First-principles data

At the rev-vdW-DF2 level, C [R-3m] shows a cell length a of 2.465 Å, a c-axis length of 20.43 Å, a mass per unit volume of 2.227 g/cm3, a mean NN distance of 1.423 Å, a shortest center-to-vertex distance in the C coordination polyhedron of 1.423 Å and a longest C–neighbour distance in the first coordination sphere of 1.423 Å. When C (graphite 2H, P63/mmc) is measured, the density is 2.255 g/cm³.
At the PBEsol level, KYS$_2$ [R$\bar{3}$m] shows a cell length a of 3.991 Å, a c-axis length of 21.71 Å, a mass per unit volume of 3.196 g/cm3 and a mean NN distance of 2.839 Å. Experiment gives it a = 4.022, c = 21.884 Å (293 K, diffraction).
According to PBEsol, zinc-blende AlP [F-43m] (at 6 GPa) has a cell length a of 5.358 Å, a mass per unit volume of 2.503 g/cm3, a mean NN distance of 2.320 Å, a shortest center-to-vertex distance in the Al coordination polyhedron of 2.320 Å, a longest Al–neighbour distance in the first coordination sphere of 2.320 Å and a relative volume change of -5.910 %. Experimentally, AlP (cubic, F-43m) at ambient pressure has a = 5.451 Å and a density of 2.4 g/cm³ (300 K).
At the PBEsol level, B2 LuAu [Pm$\bar{3}$m] shows a cell length a of 3.477 Å, a mass per unit volume of 14.70 g/cm3 and a mean NN distance of 3.011 Å. In experiments on LuAu (Pm-3m), a = 3.495 Å (CsCl type, 298 K).
At the PBEsol level, rock salt indium monotelluride (under 2 GPa pressure) shows a cell length a of 6.082 Å, a mass per unit volume of 7.159 g/cm3, a mean NN distance of 3.041 Å, a shortest center-to-vertex distance in the In coordination polyhedron of 3.041 Å, a longest In–neighbour distance in the first coordination sphere of 3.041 Å and a relative volume change of -3.640 %. Experiment gives InTe (I4/mcm) at ambient pressure a density of 6.29 g/cm³ (298 K). Experiment gives InTe (cubic rocksalt, Fm-3m) at ambient pressure a = 6.18 Å (300 K, powder X-ray diffraction).
At the PBEsol level, Li2AgAl [F-43m] shows a cell length a of 6.225 Å, a mass per unit volume of 4.095 g/cm3 and a mean NN distance of 2.696 Å. In experiments on it, a = 6.35 Å.
According to PBEsol, LiBGeO$_4$ [I$\bar{4}$] has a cell length a of 4.513 Å, a c-axis length of 6.900 Å, a mass per unit volume of 3.649 g/cm3 and a mean NN distance of 1.591 Å. When it is measured, a = 4.502, c = 6.901 Å (single crystal, single-crystal XRD).
At the PBEsol level, trigonal lithium niobate shows a cell length a of 5.132 Å, a c-axis length of 13.82 Å, a mass per unit volume of 4.672 g/cm3 and a mean NN distance of 1.916 Å. Measurements on it find a = 5.147, c = 13.856 Å (stoichiometric, hexagonal axes) and a density of 4.64 g/cm³ (trigonal 3m, single crystal).
According to PBEsol, antifluorite Rb2Se [Fm-3m] (at 1 GPa) has a cell length a of 7.798 Å, a mass per unit volume of 3.500 g/cm3, a mean NN distance of 3.377 Å, a shortest center-to-vertex distance in the Rb coordination polyhedron of 3.377 Å, a longest Rb–neighbour distance in the first coordination sphere of 3.377 Å and a relative volume change of -5.546 %. Experimentally, Rb2Se (cubic, Fm-3m) at ambient pressure has a = 8.01 Å and a density of 3.22 g/cm³ (298 K).
According to PBEsol, Hf2N2S [P-3m1] (at 9 GPa) has a cell length a of 3.508 Å, a c-axis length of 6.221 Å, a mass per unit volume of 10.45 g/cm3, a mean NN distance of 2.203 Å, a shortest center-to-vertex distance in the S coordination polyhedron of 2.724 Å and a longest S–neighbour distance in the first coordination sphere of 3.038 Å.
At the PBEsol level, magnesium plumbide [Fm$\bar{3}$m] shows a cell length a of 6.827 Å, a mass per unit volume of 5.339 g/cm3 and a mean NN distance of 2.956 Å. When Mg2Pb (Fm-3m) is measured, a = 6.836 Å (300 K) and the density is 5.1 g/cm³ (antifluorite).
At the PBEsol level, LiZnN [F-43m] shows a cell length a of 4.859 Å, a mass per unit volume of 4.997 g/cm3 and a mean NN distance of 2.104 Å. When it is measured, a = 4.877 Å (fluorite type) and the density is 4.61 g/cm³ (antifluorite type).
At the PBEsol level, CoCuAl$_2$ [Fm$\bar{3}$m] shows a cell length a of 5.774 Å, a mass per unit volume of 6.089 g/cm3 and a mean NN distance of 2.500 Å.
At the PBEsol level, rock salt lead selenide [Fm$\bar{3}$m] shows a cell length a of 6.106 Å, a mass per unit volume of 8.348 g/cm3, a mean NN distance of 3.053 Å and a mean interatomic distance between selenium and its 6 nearest neighbouring atoms of 3.053 Å. In the lab, PbSe (Fm-3m) shows a = 6.12 Å (cubic, 298 K) and a density of 8.15 g/cm³ (300 K).
According to r2SCAN, calcium magnesium nitride [P$\bar{3}$m1] has a cell length a of 3.530 Å, a c-axis length of 6.058 Å, a mass per unit volume of 2.964 g/cm3 and a mean NN distance of 2.212 Å. In the lab, it shows a = 3.54, c = 6.091 Å.
According to PBEsol, Nowotny–Juza lithium zinc phosphide has a cell length a of 5.684 Å, a mass per unit volume of 3.736 g/cm3, a mean NN distance of 2.461 Å, a shortest center-to-vertex distance in the Zn coordination polyhedron of 2.461 Å and a longest Zn–neighbour distance in the first coordination sphere of 2.461 Å. Measurements on LiZnP (F-43m) find a = 5.78 Å (antifluorite type).
According to PBEsol, cubic perovskite cesium calcium fluoride (under 4 GPa pressure) has a cell length a of 4.402 Å, a mass per unit volume of 4.477 g/cm3, a mean NN distance of 2.383 Å, a shortest center-to-vertex distance in the Ca coordination polyhedron of 2.201 Å, a longest Ca–neighbour distance in the first coordination sphere of 2.201 Å and a relative volume change of -6.168 %. When CsCaF3 (cubic perovskite, Pm-3m) at ambient pressure is measured, a = 4.523 Å (X-ray powder diffraction).
According to PBEsol, L12 lanthanum tristannide has a cell length a of 4.731 Å, a mass per unit volume of 7.761 g/cm3 and a mean NN distance of 3.346 Å. When LaSn3 (Pm-3m) is measured, a = 4.782 Å (ordered Cu3Au type).
According to PBEsol, antifluorite Na2Se [Fm-3m] has a cell length a of 6.778 Å, a mass per unit volume of 2.665 g/cm3, a mean NN distance of 2.935 Å and a mean interatomic distance between sodium and its 4 nearest neighbouring atoms of 2.935 Å. Experimentally, it has a = 6.809 Å (antifluorite) and a density of 2.62 g/cm³ (298 K).
At the PBEsol level, RuCoSi$_2$ [P4/mmm] shows a cell length a of 2.875 Å, a c-axis length of 5.524 Å, a mass per unit volume of 7.864 g/cm3 and a mean NN distance of 2.433 Å.
At the PBEsol level, monoclinic ZrO2 [P21/c] (at 6 GPa) shows a cell length a of 5.041 Å, a length of lattice vector b of 5.217 Å, a c-axis length of 5.159 Å, a mass per unit volume of 6.099 g/cm3, a mean NN distance of 2.062 Å and a shortest center-to-vertex distance in the O coordination polyhedron of 2.032 Å. As measured, ZrO2 (P21/c) has a = 5.147, b = 5.204, c = 5.313 Å (X-ray powder diffraction, on the paper's own axes). As measured, ZrO2 (baddeleyite, P21/c) at ambient pressure has a density of 5.7 g/cm³ (specific gravity).
At the PBEsol level, AlBP$_2$ [R3m] shows a cell length a of 3.507 Å, a c-axis length of 17.87 Å, a mass per unit volume of 2.610 g/cm3, a mean NN distance of 2.078 Å, a shortest center-to-vertex distance in the B coordination polyhedron of 1.966 Å and a longest B–neighbour distance in the first coordination sphere of 2.113 Å.
According to PBEsol, L12 trinickel silicide has a cell length a of 3.461 Å, a mass per unit volume of 8.177 g/cm3, a mean NN distance of 2.447 Å, a shortest center-to-vertex distance in the Ni coordination polyhedron of 2.447 Å and a longest Ni–neighbour distance in the first coordination sphere of 2.447 Å. Experimentally, it has a = 3.504 Å and a density of 7.87 g/cm³ (cubic, calculated from X-ray lattice constants).
According to PBEsol, L12 Ni3Ge [Pm-3m] (+2.4% uniaxial strain along [111]) has a cell length a of 3.540 Å, a mass per unit volume of 9.318 g/cm3, a mean NN distance of 2.478 Å, a shortest center-to-vertex distance in the Ge coordination polyhedron of 2.478 Å, a longest Ge–neighbour distance in the first coordination sphere of 2.528 Å and a ⟨ε$_⊥$⟩ of -0.590 %. As measured, unstrained Ni3Ge (Cu3Au type, Pm-3m) has a = 3.567 Å.